First-principles data

With GGA-PBEsol, we obtain for tetragonal Ta5As4 (No. 87) a lattice constant a of 9.787 Å, a cell length c of 3.390 Å, a mass density of 12.32 g/cm^3, a mean nearest-neighbour distance of 2.637 Å and a shortest nearest-neighbor distance of 2.611 Å. When it is measured, a = 9.797, c = 3.43 Å (single crystal, diffraction).
With MACE-MPA-0 (machine-learned potential), we obtain for a neutral O vacancy (V_O) (site 2 of 4) in tetragonal Hf4SnGeSi2O16 (No. 115) (relative to the pure elements, supercell of 24 atoms) an energy of formation of 3.67 eV.
With GGA-PBEsol, we obtain for the (110) surface of tetragonal MgWO4 (No. 141) (4.8 Å thick film) a surface energy of 0.57 J/m^2.
Calculations on the neutral O self-interstitial (O_i) in corundum-type Rh2O3 (40-atom supercell, Rh-rich conditions) with rev-vdW-DF2 (remark: doubtful: it includes the strain energy of another functional's geometry) yield an energy of formation of 3.91 eV.
Calculations on rhombohedral NaLiTaNbO6 (No. 146) with GGA-PBEsol yield a lattice constant a of 5.335 Å and a cell length c of 13.76 Å.
Calculations on monoclinic Cd3HgS2Se2 (No. 8) with PET-OMAD-S+D3(BJ) (machine-learned potential) yield an arithmetic mean of the Voigt and Reuss shear moduli of 13.36 GPa, an E_Hill of 37.29 GPa, a polycrystalline Poisson's ratio ν (Hill average) of 0.396, an aggregate compressional wave velocity VP of 3.549 km/s, a polycrystalline transverse sound velocity of 1.476 km/s and a Debye temperature from elastic constants of 168.4 K.
Calculations on the (001) surface of monoclinic SnGe3 (No. 12) (7.2 Å slab, dangling bonds saturated with H) with PBE+D3(BJ) yield a computed direct band gap of 1.104 eV.
With GGA-PBE, we obtain for neutral Y on the Cu site (Y_Cu) in cubic Y3ScCu4 (No. 229) (relative to the pure elements, supercell of 32 atoms) an energy of formation of 2.13 eV.
With DFT-LDA, we obtain for the (11-20) surface of HfTaN2 (P-6m2) (9.0 Å film) a work function Φ of 3.86 eV.
With GGA-PBEsol, we obtain for Cu incorporated on the Ca sublattice (Cu_Ca) in rhombohedral CaPbS2 (No. 166) (site fraction 1/7) a substitution energy E_sub of 5.11 eV.
With HSE06 hybrid DFT, we obtain for a (110) slab of AlP (thickness ≈ 8 Å) an E_vac − E_VBM of 6.28 eV.
With GGA-PBEsol, we obtain for the (11-20) surface of Y2ScInN4 (R-3m) (8.4 Å film) a conduction band minimum below the vacuum level of 2.85 eV.
With r2SCAN+rVV10, we obtain for trigonal Ga4SbAs3 (No. 156) a computed E_gap (HOMO-LUMO) of 0.000 eV.
With HSE06+D4, we obtain for the (11-20) surface of 15R-ZnS (R3m) (7.6 Å film) an E_vac − E_VBM of 6.86 eV. Experimentally, ZnS (phase not stated) has an ionisation energy of 7.6 eV.
With GGA-PBEsol, we obtain for S substituting for Br in LiNaClBr (R3m) (under -1.5% of biaxial strain in the (0001) plane, 1 in 7) a total magnetic moment per cell of 1 μ_B and a largest local magnetic moment (spin contribution) of 0.770 μ_B.
With PBE+D3(BJ), we obtain for a 2D form of 3R-WS2 (N = 3 layers) a conduction-band effective mass of 0.63 m_e.
With GGA-PBE, we obtain for a neutral Ge vacancy (V_Ge) (site 2 of 2) in tetragonal SiGe5N8 (No. 82) (relative to the pure elements, supercell of 28 atoms) an energy of formation of 7.74 eV.
With GGA-PBEsol, we obtain for the (10-10) surface of Ti2InN3 (P-3m1) (8.0 Å film) a computed band-gap energy of 0.00 eV.
Calculations on Mn incorporated on the Mo sublattice (Mn_Mo) in hexagonal MoCu2Rh (No. 187) (11.1% Mn doping) with DFT-LDA yield a lattice constant a of 2.613 Å, a cell length c of 8.611 Å, a mean dopant–neighbour distance over the 12 closest atoms of 2.602 Å and a volume change per atom of -0.935 %.
With MACE-MPA-0 (machine-learned potential), we obtain for MgSiO3 (C2/m) an atomic volume of 9.4 Å³/atom. Experimentally, MgSiO3 (Pbca) has a volume of 10.41 Å³/atom (diffraction).
Calculations on Li substituting for Ni in MnFe2NiB2 (Fmm2) (1 in 6) with GGA-PBEsol yield a N(E) within ~0.4 eV of EF of 0.729 states/eV per atom, a spin polarization ratio near the Fermi energy of 4.54 %, a total magnetic moment per cell of 32.27 μ_B and a largest local magnetic moment (spin contribution) of 1.968 μ_B.
Calculations on a neutral Zr-on-Hf antisite in HfZrO4 (I41/a) (24-atom cell) with HSE06@PBE yield a computed widest band gap in the vicinity of the Fermi level of 6.249 eV and a computed E_gap (HOMO-LUMO) of 6.249 eV.
Calculations on the (100) surface of orthorhombic ZrTiSi2 (No. 31) (7.4 Å thick film) with GGA-PBE yield a work function Φ of 3.73 eV.
With GGA-PBE, we obtain for the (100) surface of tetragonal Ga4AlN5 (No. 82) (10.6 Å thick film) a conduction band minimum below the vacuum level of 5.47 eV.